L12 Fe3Ge | PBEsol+SOC | DOS within ~0.4 eV of E_F 0.932 states/eV per atom | largest single-site spin moment (m_max) 2.107 μ_B | maximum on-site orbital magnetic moment (absolute value) 0.059 μ_B [measured: ordered moment 2.2 μB (for Fe, by magnetisation measurements)]
Ti6Nb4CoPd [I4/mmm, #139] | r²SCAN | DOS within ~0.4 eV of E_F 1.252 states/eV per atom
NbRu2Pt [C2/m] | r²SCAN | DOS within ~0.4 eV of E_F 0.681 states/eV per atom
Lu10CuAu [I4/mmm, #139] | SOGGA | DOS within ~0.4 eV of E_F 1.247 states/eV per atom
NiPTe [P3m1, #156] | BEEF-vdW | DOS within ~0.4 eV of E_F 0.478 states/eV per atom
Ti2NbC2Si [P63mc, #186] | r²SCAN | DOS within ~0.4 eV of E_F 0.300 states/eV per atom
AuZnAl4 [I41/amd] | HISS | DOS within ~0.4 eV of E_F 0.185 states/eV per atom
PdCu4In [Cmmm] | vdW-DF2 | DOS within ~0.4 eV of E_F 0.349 states/eV per atom
AgGe2P3 [Cm, #8] | LDA | DOS within ~0.4 eV of E_F 0.150 states/eV per atom
TaCoRh [C2/m] | GGA-PBEsol | DOS within ~0.4 eV of E_F 0.746 states/eV per atom | frequency of the highest optical mode at Γ in the computed cell 262.1 cm^-1 | ΔH_mix relative to TaRh2 (C2/m) and TaCo2 (C2/m) 20.14 meV atom⁻¹
CGe8Si3 [P3m1, #156] | LDA | DOS within ~0.4 eV of E_F 0.119 states/eV per atom
IrRhPt10 [I4/mmm, #139] | optB86b-vdW | DOS within ~0.4 eV of E_F 1.512 states/eV per atom
CaIn2Ge2 [C2/m, #12] | BEEF-vdW | DOS within ~0.4 eV of E_F 0.190 states/eV per atom
SrIrGe3 [Fmm2, #42] | r2SCAN+SOC | DOS within ~0.4 eV of E_F 0.357 states/eV per atom
YAl2 (yttrium dialuminide) [P63/mmc, #194] | vdW-DF-cx (remark: doubtful: the average over energy may be far from the value at the Fermi level itself, and can even change the other way) | DOS within ~0.4 eV of E_F 0.574 states/eV per atom
TiO [P-62m] | r2SCAN-L | DOS within ~0.4 eV of E_F 0.227 states/eV per atom